Calculated properties

CaCuO2 (space group P4/mmm) by LAK -> DOS within ~0.4 eV of E_F 0.168 states/eV per atom
monoclinic Ti3CN2 (space group P21/m), B_N (site 1 of 2), 25% B by SCAN -> DOS within ~0.4 eV of E_F 0.275 states/eV per atom
rock-salt lanthanum monosulfide by revPBE -> DOS within ~0.4 eV of E_F 0.530 states/eV per atom
TiWCu (space group P3m1), neutral Ti-on-W antisite, 27-atom cell by r2SCAN -> DOS within ~0.4 eV of E_F 1.038 states/eV per atom
rhombohedral TaVC2 (space group R-3m), W_Ta, 1 in 7 by r2SCAN -> DOS within ~0.4 eV of E_F 0.410 states/eV per atom
CdSn5O6 (space group Pmm2), neutral Sn vacancy (site 3 of 3), 24-atom cell by optB86b-vdW -> DOS within ~0.4 eV of E_F 0.165 states/eV per atom
hexagonal TaWS4 (space group P-6m2) by rev-vdW-DF2 -> DOS within ~0.4 eV of E_F 0.335 states/eV per atom
cubic SrZn13 (space group Fm-3c) by PW91 -> DOS within ~0.4 eV of E_F 0.158 states/eV per atom
tetragonal CuBrI (space group P-4m2), S_Br, 1 in 8 by PBE+D3(BJ) -> DOS within ~0.4 eV of E_F 0.963 states/eV per atom
cubic NiRu3Si8 (space group Pm-3m) by optB88-vdW (remark: doubtful) -> DOS within ~0.4 eV of E_F 0.496 states/eV per atom
orthorhombic CdZrNi2In (space group Cmmm) by PBE -> DOS within ~0.4 eV of E_F 0.616 states/eV per atom
rhombohedral TaCo2 (space group R-3m), neutral V_Ta, under +1% of biaxial strain in the (111) plane, 24-atom cell by r2SCAN -> DOS within ~0.4 eV of E_F 1.056 states/eV per atom, spin polarisation in the vicinity of the Fermi level -14.53 %, total magnetization of the cell 23.39 Bohr magnetons, largest single-site spin moment (m_max) 1.701 Bohr magnetons
trigonal CoAuAl3 (space group P3m1) by LDA -> DOS within ~0.4 eV of E_F 0.263 states/eV per atom
cubic Zr4CuAuSe8 (space group F-43m) by PBE (remark: doubtful) -> DOS within ~0.4 eV of E_F 0.395 states/eV per atom
cubic BaPtP (space group P213), Rb_Ba, 1 in 8 by PBE -> DOS within ~0.4 eV of E_F 0.396 states/eV per atom
orthorhombic TiTaAl6 (space group Cmmm), under +1.5% of biaxial strain in the (001) plane ({110} on the underlying tetragonal axes) by PBEsol -> DOS within ~0.4 eV of E_F 0.309 states/eV per atom
orthorhombic La2ScS3 (space group Immm) by WC -> DOS within ~0.4 eV of E_F 0.562 states/eV per atom
rhombohedral Y2Ru3Co (space group R-3m), neutral Ru_Co, 24-atom cell by PBEsol -> DOS within ~0.4 eV of E_F 1.154 states/eV per atom, spin polarisation in the vicinity of the Fermi level -13.81 %, total magnetization of the cell 2.433 Bohr magnetons, largest single-site spin moment (m_max) 0.771 Bohr magnetons
cubic Co3NiSi8 (space group Pm-3m) by rSCAN -> DOS within ~0.4 eV of E_F 0.264 states/eV per atom
L10 FeNi by r2SCAN -> DOS within ~0.4 eV of E_F 0.605 states/eV per atom, spin polarisation in the vicinity of the Fermi level -57.75 %, largest single-site spin moment (m_max) 2.922 Bohr magnetons; vs experiment: FeNi (alloy, Fm-3m): ordered moment 2.6 μB (for Fe, neutron diffuse scattering)
cubic CuNi3Al4 (space group Im-3m) by LDA -> DOS within ~0.4 eV of E_F 0.330 states/eV per atom
NaCu2 (space group Fd-3m) by LDA -> DOS within ~0.4 eV of E_F 0.283 states/eV per atom
cubic NiRu3 (space group Pm-3m) by PBE -> DOS within ~0.4 eV of E_F 1.323 states/eV per atom
Ag2Cu2Al (space group I4mm), neutral Al-on-Cu antisite (13-fold site), 25-atom cell by LAK -> DOS within ~0.4 eV of E_F 0.247 states/eV per atom